| Formula | Symmetry | Case | Method | Remark | Computed E_g (direct) [eV] | measured |
|---|---|---|---|---|---|---|
| GeSiO4 | Cmmm | +2% biaxial strain in the (001) plane, other dimensions held | GW (G₀W₀@PBE) | - | 4.806 | - |
| moschelite (HgI) | - | - | hybrid DFT (HSE06) | - | 2.620 | - |
| hexagonal BN | P6_3/mmc | (0001) in-plane biaxial strain of +2% | PBE0@PBE | - | 5.470 | BN (hexagonal (layered), P63/mmc): smallest direct gap = 6.42 eV (film, 300 K, photocurrent excitation spectroscopy) |
| GaB3N2P2 | R3m | - | r2SCAN+rVV10 | - | 1.203 | - |
| tetragonal ZrHfBa2O6 | P4/mmm | using the Pb2HfZrO6 cell parameters | DFT (r2SCAN) | - | 3.924 | - |
| trigonal AlGaN2 | P3m1 | under uniaxial strain of +2.4% in the [1-100] direction | HSE06@PBE | - | 3.723 | - |
| rhombohedral Cu2S | R-3m | - | PBE+D3 | - | 0.736 | Cu2S (monoclinic low chalcocite, P21/c): smallest direct gap = 1.47 eV (nanostructure, film, UV-visible reflectance) |
| monoclinic HfCl4 | P2/c | - | DFT-PBEsol | - | 3.893 | - |
| orthorhombic Ti2ScKO6 | Amm2 | using the KScZr2O6 cell parameters | LAK | - | 3.140 | - |
| monoclinic Si2CO6 | C2 | - | PBE0@PBE | - | 8.883 | - |
| hexagonal MoSnS2Se2 | P-6m2 | - | hybrid DFT (HSE06) | doubtful: the step to a band edge, which was taken from another method's bands, may not hold here | 1.500 | - |
| PtSSe | - | sheet, -1.5% biaxial strain in its plane | DFT (LDA) | - | 1.627 | - |
| orthorhombic TaLaO4 | Pmn2_1 | - | PBE0@PBE | - | 6.564 | - |
| orthorhombic TaSc3O7 | C222_1 | - | r2SCAN+rVV10 | - | 3.990 | - |
| rhombohedral CdRb2Se2O6 | R-3m | - | DFT-PBE | - | 3.639 | band gap = 4.75 eV (powder, UV-vis diffuse reflectance) |
| orthorhombic Ta2O5 | Cmmm | at a pressure of 7.5 GPa | DFT-PBEsol | - | 2.741 | Ta2O5 (Amm2) at ambient pressure: band gap = 4.0 eV (powder, diffuse reflectance) |
| trigonal ZnCdS2 | P3m1 | (0001) in-plane biaxial strain of -0.5% | HSE06@PBE | - | 2.347 | - |
| monoclinic ZnCd2S3 | C2 | (001) in-plane biaxial strain of +1% | DFT-PBEsol | - | 1.171 | - |
| triclinic In3AlSc2N6 | P1 | at a pressure of 2.5 GPa | DFT (LDA) | - | 1.713 | - |
| monoclinic GeSi3O8 | C2 | (001) in-plane biaxial strain of +1% | PBE+D3(BJ) | - | 4.600 | - |
| zircon-type LuPO4 | - | at a pressure of 15 GPa | PBE0@PBE | - | 9.460 | LuPO4 (I41/amd) at ambient pressure: band gap = 8.27 eV (approximate) |
| trigonal Ga2InBN4 | P3m1 | at a pressure of 8 GPa | PBE0@PBE | - | 2.851 | - |
| trigonal GeBiSb3Te7 | P3m1 | (0001) in-plane biaxial strain of -1.2% | rev-vdW-DF2 | - | 0.227 | - |
| tetragonal NbTaNa2O6 | P4/mmm | -3% equibiaxial strain in (001), other strain components zero | DFT (r2SCAN) | - | 2.595 | - |